DFT results

Crystal & Space group & Method & Remark & Theoretical bandgap [eV] & expt. \\
\hline
CuKTe₄Y₂ & Cmcm & HSE06 & - & 1.25 & - \\
F₇KMgNi & P1̄ & r²SCAN & - & 1.93 & - \\
SmPd2Ge & Pnma & r²SCAN & 4f levels left out & 0.00 & - \\
Se₃Y₂ & Immm & r²SCAN+rVV10 & - & 1.62 & - \\
Ba₃O₉Po₂Th & P3̄m1 & HSE06 & - & 2.12 & - \\
Cl₅Cs₃Mg & I4/mcm & r²SCAN & - & 5.25 & - \\
pyrite-type CdSe2 & Pa-3 & HSE06 & - & 1.48 & - \\
Ag₂AsRb & I4₁/amd & HSE06 & - & 0.90 & - \\
SnV₃ & Pm3̄n & r²SCAN & - & 0.00 & band gap = 0 eV (a metal, no gap) \\
SbSr & P6₃/mmc & r²SCAN & - & 0.00 & - \\
I₄PdPt & C2/c & HSE06 & - & 1.58 & - \\
Bi₂K₂Ni & Cmcm & PBE & - & 0.00 & - \\